Compound, Space group, Case, Method, Remark, Calculated minimum direct band gap [eV], observed
orthorhombic Zr₃GeO₈, Pmmm, +3% strain applied along the [010] axis, HSE06@PBE, -, 2.985, -
tetragonal SbAlO₃, P4mm, at 2 gigapascals, HSE06@PBE, -, 2.953, -
Y2Al3BN6, Cm, -, PBE0, -, 4.168, -
rhombohedral NaAsSSe, R3m, -, r²SCAN+SOC, -, 1.685, -
monoclinic NbTaO₅, P2₁/m, (001) plane strained biaxially by +1.5%, HSE06@PBE, -, 3.794, -
trigonal PdRb₂C₂, P3̄m1, -, r2SCAN, -, 1.682, "smallest direct gap 2.77 eV (powder, diffuse reflectance)"
tetragonal TiCuRbN₂, P4̄m2, (110) plane strained biaxially by +1.6%, GW (G0W0@LDA), -, 1.750, -
rhombohedral AlInO₃, R32, -, GW (G0W0@PBE), -, 4.591, -
LuAgSe2, P212121, -, AM05, -, 1.215, -
trigonal ordered Ga₀.₅Al₀.₅N, P3m1, -, GLLB-SC, -, 4.183, -
NaCuTiN2, P-4m2, -, PBEsol, -, 1.397, -
trigonal ordered GaP₀.₅As₀.₅, P3m1, -, GW (G0W0@PBE), -, 1.187, "GaP0.5As0.5 (alloy, F-43m): smallest direct gap 2.04 eV (polycrystal, 1e+17 carriers per cm³, 300 K, electroreflectance)"
Al4PSb3, Pmm2, -, PBEsol, -, 0.575, -
trigonal TiPBr, P3m1, (0001) plane strained biaxially by -1.5%, r2SCAN, -, 1.410, -
monoclinic BiAuTe₂O₈, P2, -, PBEsol, doubtful: the cell's symmetry or starting geometry may have kept it from a lower structure, 1.057, -
GaAl3O6, Cm, +0.75% biaxial strain in the (001) plane, PBEsol, -, 3.928, "GaAl3O6 (alloy, R-3c): band gap 7.88 eV (film, XPS energy-loss onset)"
tetragonal ordered Hf₀.₅Zr₀.₅O₂, P4̄m2, +3.6% strain applied along the [001] axis, GW (G0W0@PBE), -, 6.089, -
hexagonal Zr₃Si₃N₈, P6̄, (0001) plane strained biaxially by +1.6%, HSE06@PBE, -, 3.319, -
cubic lead scandium niobate, -, -, SCAN, -, 2.934, "Pb2ScNbO6 (alloy, Pm-3m): band gap 3.2 eV (optical absorption edge)"
W3MoS2Se6, P3m1, "+2.4% uniaxial strain along [11-20], other dimensions held", rev-vdW-DF2, -, 1.023, -
cubic calcium metatantalate, Fm3̄m, -, PBE, -, 2.104, -
orthorhombic Ti₂HfBa₃O₉, Cmmm, -, PBE0, -, 4.415, -
W2STe3, P-3m1, -, LDA, doubtful: the gap is so narrow that the bands may be crossed or inverted, 0.055, -
rhombohedral GaIn₃SbP₃, R3m, (0001) plane strained biaxially by -1%, HSE06, -, 0.847, -